Simulation summary

At the DFT (r2SCAN) level, perovskite ZnGeO3 [Pnma] shows a threshold energy for strong absorption (10 per micrometer) of 4.336 eV, a reflectance R at λ = 589 nm of 12.52 %, a real refractive index (589 nm) of 2.095, an optical extinction coefficient at a wavelength of 589 nm of 0.000, a real refractive index (193 nm) of 2.390 and an optical extinction coefficient at a wavelength of 193 nm of 0.511.

At the HSE06+D3 level, CO [Pnma] (at 0.5 GPa) shows a threshold energy for strong absorption (10 per micrometer) of 7.712 eV, a reflectance R at λ = 589 nm of 2.553 %, a real refractive index (589 nm) of 1.380, an optical extinction coefficient at a wavelength of 589 nm of 0.000, a real refractive index (193 nm) of 1.520 and an optical extinction coefficient at a wavelength of 193 nm of 0.000. Measurements on CO (P213) find a refractive index of 1.3 (film, at 632.8 nm, 20 K, laser interferometry).

At the HSE06+D3 level, GeF4 [I-43m] (at 2 GPa) shows a threshold energy for strong absorption (10 per micrometer) of 8.415 eV, a reflectance R at λ = 589 nm of 2.344 %, a real refractive index (589 nm) of 1.361, an optical extinction coefficient at a wavelength of 589 nm of 0.000, a real refractive index (193 nm) of 1.439 and an optical extinction coefficient at a wavelength of 193 nm of 0.000.

According to DFT (r2SCAN), Zn2AlBiO6 [R3] has a threshold energy for strong absorption (10 per micrometer) of 2.398 eV, a reflectance R at λ = 589 nm of 20.42 %, a real refractive index (589 nm) of 2.614, an optical extinction coefficient at a wavelength of 589 nm of 0.279, a real refractive index (193 nm) of 2.058 and an optical extinction coefficient at a wavelength of 193 nm of 0.655.

According to DFT (r2SCAN), ScAl4N5 [Immm] (biaxially strained by -2.4% in the (001) plane) has a threshold energy for strong absorption (10 per micrometer) of 4.433 eV, a reflectance R at λ = 589 nm of 17.80 %, a real refractive index (589 nm) of 2.460, an optical extinction coefficient at a wavelength of 589 nm of 0.001, a real refractive index (193 nm) of 2.652 and an optical extinction coefficient at a wavelength of 193 nm of 0.681. In the lab, Al0.8Sc0.2N (wurtzite, P63mc) shows a refractive index of 2.124 (film, at 1550 nm, in the basal plane, prism coupling).

According to HSEsol, CaPb4S5 [I4/m] has a threshold energy for strong absorption (10 per micrometer) of 2.240 eV, a reflectance R at λ = 589 nm of 35.53 %, a real refractive index (589 nm) of 3.901, an optical extinction coefficient at a wavelength of 589 nm of 0.432, a real refractive index (193 nm) of 1.292 and an optical extinction coefficient at a wavelength of 193 nm of 1.827.

According to DFT (PBEsol), SrCuSeF [P4/nmm] (biaxially strained by -0.75% in the (001) plane) has a threshold energy for strong absorption (10 per micrometer) of 2.623 eV, a reflectance R at λ = 589 nm of 24.66 %, a real refractive index (589 nm) of 2.947, an optical extinction coefficient at a wavelength of 589 nm of 0.260, a real refractive index (193 nm) of 2.545 and an optical extinction coefficient at a wavelength of 193 nm of 2.163.

According to hybrid DFT (HSE06), Cu2CdSiS4 [Pmn21] (at 2.5 GPa) has a threshold energy for strong absorption (10 per micrometer) of 4.058 eV, a reflectance R at λ = 589 nm of 18.33 %, a real refractive index (589 nm) of 2.497, an optical extinction coefficient at a wavelength of 589 nm of 0.000, a real refractive index (193 nm) of 2.615 and an optical extinction coefficient at a wavelength of 193 nm of 1.439.

According to DFT (r2SCAN), LiSbS2 [Pnma] (at 3 GPa) has a threshold energy for strong absorption (10 per micrometer) of 2.380 eV, a reflectance R at λ = 589 nm of 31.61 %, a real refractive index (589 nm) of 3.567, an optical extinction coefficient at a wavelength of 589 nm of 0.068, a real refractive index (193 nm) of 1.515 and an optical extinction coefficient at a wavelength of 193 nm of 1.785.

At the DFT (PBEsol) level, Mg8TiSi3O16 [Pm] shows a threshold energy for strong absorption (10 per micrometer) of 5.146 eV, a reflectance R at λ = 589 nm of 8.546 %, a real refractive index (589 nm) of 1.826, an optical extinction coefficient at a wavelength of 589 nm of 0.000, a real refractive index (193 nm) of 2.242 and an optical extinction coefficient at a wavelength of 193 nm of 0.545.

At the hybrid DFT (HSE06) level, Na4Y2ScInS8 [C2/m] shows a threshold energy for strong absorption (10 per micrometer) of 3.519 eV, a reflectance R at λ = 589 nm of 17.64 %, a real refractive index (589 nm) of 2.448, an optical extinction coefficient at a wavelength of 589 nm of 0.001, a real refractive index (193 nm) of 2.587 and an optical extinction coefficient at a wavelength of 193 nm of 1.198.

At the DD-r2SCANH level, Pb2ZnF6 [I4/mmm] (cell parameters taken from Ba2ZnF6) shows a threshold energy for strong absorption (10 per micrometer) of 8.209 eV, a reflectance R at λ = 589 nm of 5.837 %, a real refractive index (589 nm) of 1.637, an optical extinction coefficient at a wavelength of 589 nm of 0.000, a real refractive index (193 nm) of 1.846 and an optical extinction coefficient at a wavelength of 193 nm of 0.000.

According to SOGGA11-X, HgCd7S6Se2 [P3m1] has a threshold energy for strong absorption (10 per micrometer) of 3.919 eV, a reflectance R at λ = 589 nm of 14.29 %, a real refractive index (589 nm) of 2.216, an optical extinction coefficient at a wavelength of 589 nm of 0.000, a real refractive index (193 nm) of 2.587 and an optical extinction coefficient at a wavelength of 193 nm of 0.892.

According to DFT (r2SCAN), AuSbS2 [Pnma] (at 3 GPa) has a threshold energy for strong absorption (10 per micrometer) of 1.678 eV, a reflectance R at λ = 589 nm of 47.24 %, a real refractive index (589 nm) of 4.683, an optical extinction coefficient at a wavelength of 589 nm of 1.790, a real refractive index (193 nm) of 1.787 and an optical extinction coefficient at a wavelength of 193 nm of 1.883.

According to GW (G₀W₀@PBEsol), cyclohexasulfur (S) (biaxially strained by -2.25% in the (11-20) plane) has a threshold energy for strong absorption (10 per micrometer) of 4.534 eV, a reflectance R at λ = 589 nm of 16.80 %, a real refractive index (589 nm) of 2.389, an optical extinction coefficient at a wavelength of 589 nm of 0.000, a real refractive index (193 nm) of 2.229 and an optical extinction coefficient at a wavelength of 193 nm of 1.510. Experiment gives unstrained S (Fddd) a refractive index of 2.038 (native sulphur).

According to DFT (r2SCAN), Rb2TlPO4 [Imm2] has a threshold energy for strong absorption (10 per micrometer) of 4.501 eV, a reflectance R at λ = 589 nm of 8.353 %, a real refractive index (589 nm) of 1.813, an optical extinction coefficient at a wavelength of 589 nm of 0.000, a real refractive index (193 nm) of 2.008 and an optical extinction coefficient at a wavelength of 193 nm of 0.942.

At the hybrid DFT (HSE06) level, BeMnTe2 [I-42d] shows a threshold energy for strong absorption (10 per micrometer) of 3.222 eV, a reflectance R at λ = 589 nm of 22.18 %, a real refractive index (589 nm) of 2.780, an optical extinction coefficient at a wavelength of 589 nm of 0.000, a real refractive index (193 nm) of 2.589 and an optical extinction coefficient at a wavelength of 193 nm of 2.106.

According to hybrid DFT (HSE06), AgGaSO [C2] (remark: doubtful: a label or description may not fit the structure that was computed) has a threshold energy for strong absorption (10 per micrometer) of 3.560 eV, a reflectance R at λ = 589 nm of 18.28 %, a real refractive index (589 nm) of 2.493, an optical extinction coefficient at a wavelength of 589 nm of 0.048, a real refractive index (193 nm) of 2.279 and an optical extinction coefficient at a wavelength of 193 nm of 1.110.

According to DFT (PBEsol), scheelite-type SrZnF4 (biaxially strained by +0.5% in the (100) plane) has a threshold energy for strong absorption (10 per micrometer) of 6.173 eV, a reflectance R at λ = 589 nm of 4.580 %, a real refractive index (589 nm) of 1.545, an optical extinction coefficient at a wavelength of 589 nm of 0.000, a real refractive index (193 nm) of 1.731 and an optical extinction coefficient at a wavelength of 193 nm of 0.178. Measurements on unstrained SrZnF4 (I41/a) find a refractive index of 1.455 (at 589 nm, mean index of uniaxial crystal).

According to hybrid DFT (HSE06), Ge2TeS3 [C2] has a threshold energy for strong absorption (10 per micrometer) of 3.200 eV, a reflectance R at λ = 589 nm of 19.71 %, a real refractive index (589 nm) of 2.597, an optical extinction coefficient at a wavelength of 589 nm of 0.000, a real refractive index (193 nm) of 2.046 and an optical extinction coefficient at a wavelength of 193 nm of 1.779.

At the rev-vdW-DF2 level, SnO [Pca21] ([100] axis strained uniaxially by +1.5%) shows a threshold energy for strong absorption (10 per micrometer) of 2.683 eV, a reflectance R at λ = 589 nm of 26.51 %, a real refractive index (589 nm) of 3.121, an optical extinction coefficient at a wavelength of 589 nm of 0.062, a real refractive index (193 nm) of 1.668 and an optical extinction coefficient at a wavelength of 193 nm of 1.254. When unstrained SnO (P4/nmm) is measured, the refractive index is 2.78 (at 589 nm).

At the rev-vdW-DF2 level, LuInS3 [Cmc21] (on the lattice of ScInS3) shows a threshold energy for strong absorption (10 per micrometer) of 2.866 eV, a reflectance R at λ = 589 nm of 25.74 %, a real refractive index (589 nm) of 3.058, an optical extinction coefficient at a wavelength of 589 nm of 0.077, a real refractive index (193 nm) of 2.263 and an optical extinction coefficient at a wavelength of 193 nm of 1.793.

At the GW (G₀W₀@PBEsol) level, Ag2HgSiS4 [Pmn21] shows a threshold energy for strong absorption (10 per micrometer) of 2.789 eV, a reflectance R at λ = 589 nm of 22.59 %, a real refractive index (589 nm) of 2.802, an optical extinction coefficient at a wavelength of 589 nm of 0.155, a real refractive index (193 nm) of 2.363 and an optical extinction coefficient at a wavelength of 193 nm of 1.450.

At the DFT (r2SCAN) level, Ag2CdSnTe4 [I-42m] shows a threshold energy for strong absorption (10 per micrometer) of 1.149 eV, a reflectance R at λ = 589 nm of 25.65 %, a real refractive index (589 nm) of 2.851, an optical extinction coefficient at a wavelength of 589 nm of 0.713, a real refractive index (193 nm) of 1.518 and an optical extinction coefficient at a wavelength of 193 nm of 2.098.